Calculated properties

LiCuFe2O4 (Pm) | r2SCAN+U | magnetization M 0.00 μB/atom
Gd1 Ge1 Na1 O6 Ti1 (P-1) | r2SCAN+U | atomic volume 10.7 Å3/atom
F18 Mn7 (R-3) | r2SCAN+U+rVV10 | formation energy -2.80 eV atom⁻¹
Cr2 F18 K3 Ni4 (C2) | r2SCAN+U+rVV10 | formation energy -2.64 eV atom⁻¹
aluminum oxyiodide (Pca21) | PBE | D_calc 3.75 g/cm^3 | signed distance to the hull of all other phases (positive above) 58 meV atom⁻¹ | cohesive energy (E_coh) 4.52 eV atom⁻¹
Cs1 Mn1 Te3 Y1 (Cmcm) | r2SCAN+rVV10 | formation energy -1.34 eV atom⁻¹
NaN2 (P4/mmm) | r2SCAN | D_calc 2.23 g/cm^3 | signed distance to the hull of all other phases (positive above) -27 meV atom⁻¹ | cohesive energy (E_coh) 3.69 eV atom⁻¹ | total density of states (TDOS) at EF 0.46 per eV per atom
covellite CuS (P63/mmc) | PBE | atomic volume 17.2 Å3/atom [experiment: volume 17.01 Å³/atom (diffraction)]
Na2AgBr3 (P-3m1) | HSE06 | computed E_gap 3.18 eV
Cs1 O2 Sb1 (C2/c) | r2SCAN | D_calc 4.94 g/cm^3 | signed distance to the hull of all other phases (positive above) -41 meV atom⁻¹ | cohesive energy (E_coh) 3.86 eV atom⁻¹
Hg1 In2 S3 Se1 (R-3m) | r2SCAN+rVV10 | D_calc 6.01 g/cm^3 | signed distance to the hull of all other phases (positive above) 7 meV atom⁻¹ | cohesive energy (E_coh) 3.19 eV atom⁻¹
vanadium dioxyfluoride (P32) | r2SCAN+U | modulus of elasticity in shear 47.8 GPa | Young's modulus 120 GPa
parakeldyshite (Na2ZrSi2O7) | HSE06 | computed lowest direct bandgap 6.51 eV
potassium hexachloroniobate(V) (I-4) | evGW0 | computed E_gap 4.86 eV
Ac1 O6 Ra2 Sb1 (R-3) | r2SCANh | computed E_gap 5.12 eV
C3 La4 (I-43d) | r2SCAN | D_calc 6.38 g/cm^3 | signed distance to the hull of all other phases (positive above) 163 meV atom⁻¹ | cohesive energy (E_coh) 5.61 eV atom⁻¹
Cs3 Pb2 Rh1 Tl2 (P4/mmm) | r2SCAN | formation energy -0.22 eV atom⁻¹
Ba2TbSbO6 (Fm-3m) | HSE06 | D_calc 7.19 g/cm^3 | signed distance to the hull of all other phases (positive above) -90 meV atom⁻¹
Cr6 Ge6 Sc1 (Amm2) | r2SCAN | magnetization M 0.00 μB/atom
Bi1 Na1 Sn2 Sr5 (Imm2) | PBE | magnetization M 0.00 μB/atom
Ba1 Ca1 Sb1 (I4/mmm) | the RPA on formation and cohesion (on PBEsol's orbitals) | formation energy E_f at the RPA level -1.08 eV atom⁻¹ | atomisation energy per atom within the random phase approximation (RPA) 3.07 eV atom⁻¹
zinc thioaluminate (R3m) | r2SCANh | magnetization M 0.00 μB/atom
C4 Cu3 Fe1 N4 (Cm) | r2SCAN | atomic volume 15.0 Å3/atom
Ba2 La2 Mn4 O11 (Cmmm), double counting: fixed, kelvin: 600 | PBEsol+DMFT at 600 K with a fixed double counting | relative DMFT spectral weight of the magnetic ions at the poorer gap edge (taken as 0 for no gap or a gap set by a wide band) 55 %
K2PdSe2 (Immm) | PBE | atomic volume 28.1 Å3/atom
Bi3 K2 Pb1 (R-3m) | r2SCAN | formation energy -0.37 eV atom⁻¹
Ni2ScRuO6 (R3) | r2SCAN+U | D_calc 5.70 g/cm^3 | signed distance to the hull of all other phases (positive above) -8 meV atom⁻¹
Ar2 F3 K3 (Immm) | r2SCAN+rVV10 | atomic volume 23.3 Å3/atom
YPdGe (Imm2) | r2SCAN | D_calc 7.63 g/cm^3 | signed distance to the hull of all other phases (positive above) -51 meV atom⁻¹ | cohesive energy (E_coh) 5.08 eV atom⁻¹ | total density of states (TDOS) at EF 0.36 per eV per atom
Hf5GaTe2 (I4/mcm) | r2SCAN+rVV10 | atomic volume 20.2 Å3/atom
Al2 Mn1 O6 Si1 (C2) | r2SCAN+U | D_calc 3.84 g/cm^3 | signed distance to the hull of all other phases (positive above) 73 meV atom⁻¹
NaGe3P3 (Pmc21) | r2SCAN | formation energy -0.22 eV atom⁻¹